| formula | symmetry | system | method | remark | result | measured |
|---|---|---|---|---|---|---|
| SiSe2 | Ibam, no. 72 | +1.5% equibiaxial strain in (100), other strain components zero | HSE06@PBE | - | theoretical band gap Eg 2.44 eV | unstrained SiSe2 (phase not stated): band gap = 2.4 eV |
| Hf2TiN3 | C2/m | +1.2% uniaxial strain along [001] | GGA-PBE | - | unit-cell parameter a 13.74 Å; b-axis lattice constant 3.149 Å; lattice parameter c 6.367 Å; calculated density 11.07 g cm⁻³; average distance from each atom to its closest neighbor 2.194 Å; minimum distance from Hf to its nearest neighbors 2.193 Å | - |
| ordered GaP0.25As0.75 | P3m1, no. 156 | 1.5 GPa | GGA-PBE | - | me* 0.05 m₀ | GaP0.25As0.75 (alloy, F-43m): electron mass = 0.15 m_e (5.7e+18 carriers per cm³, 300 K, n-type, reflectivity and Faraday rotation) |
| ordered W0.25Mo0.75Te2 | Imm2, no. 44 | uniaxially strained by -0.75% along [001] | rVV10 | - | maximum first-shell bond length around tungsten 2.768 Å; mean transverse strain ε_trans 0.137 % | - |
| AgKF2 | P-3m1, no. 164 | - | r²SCAN | - | me* 0.58 m₀ | - |
| Ta2O5 | Cmmm, no. 65 | initial space group Cmmm | RPBE | - | E_form -2.66 eV atom⁻¹ | Ta2O5 (phase not stated): formation enthalpy = -3.09 eV/atom (298 K) |
| ordered Hf0.75Zr0.25S2 | P2/m, no. 10 | - | r²SCAN | doubtful | me* 0.59 m₀ | - |
| ZrHf6C7 | R-3m, no. 166 | - | GGA-PBE | - | unit-cell parameter a 3.293 Å; lattice parameter c 56.45 Å; calculated density 11.71 g cm⁻³; average distance from each atom to its closest neighbor 2.326 Å | - |
| PbLa2S4 | I-42d, no. 122 | under uniaxial strain of +3% in the [110] direction, other dimensions fixed | GGA-PBE | doubtful | hole effective mass (harmonic mean over directions) 0.767 m₀ | - |
| NiPdPtFe | Pmmm, no. 47 | uniaxially strained by -2% along [001] | GGA-PBE | - | theoretical band gap Eg 0.00 eV | - |
| TiSnSr2O6 | I4/m, no. 87 | - | B3LYP | - | theoretical band gap Eg 4.99 eV | - |
| PbPS3 | P21/c, no. 14 | - | GGA-PBEsol | - | calculated density 4.883 g cm⁻³; average distance from each atom to its closest neighbor 2.219 Å; unit-cell parameter a 6.616 Å; b-axis lattice constant 7.429 Å; lattice parameter c 11.22 Å; cell angle beta (conventional cell) 124.4 ° | density = 4.79 g/cm³ (monoclinic, single crystal, X-ray), a = 6.603, b = 7.456 Å (single crystal, single-crystal X-ray diffraction, on the paper's own axes) |
| C15 Cr2Nb | Fd-3m, no. 227 | -1% (111) biaxial strain | r²SCAN | - | density of electronic states g(E) within roughly 0.2 eV on either side of the Fermi level 0.912 states/eV per atom | - |
| PtTe | R-3m, no. 166 | uniaxially strained by +1% along [1-100] | DFT-LDA | - | density of electronic states g(E) within roughly 0.2 eV on either side of the Fermi level 0.492 states/eV per atom; mean Fermi speed 7.813 10⁵ m/s; strain-induced change in total energy 0.588 meV/atom; σ (uniaxial, tension positive) 0.812 GPa | - |
| Ni3Pt2Fe5 | P4/mmm, no. 123 | +0.5% (001) biaxial strain | GGA-PBEsol | - | theoretical band gap Eg 0.00 eV | - |
| B2Al2N3P | Pm | - | GGA-PBEsol | - | calculated density 3.168 g cm⁻³; average distance from each atom to its closest neighbor 1.688 Å; unit-cell parameter a 4.958 Å; b-axis lattice constant 3.010 Å; lattice parameter c 5.218 Å; cell angle beta (conventional cell) 90.01 ° | - |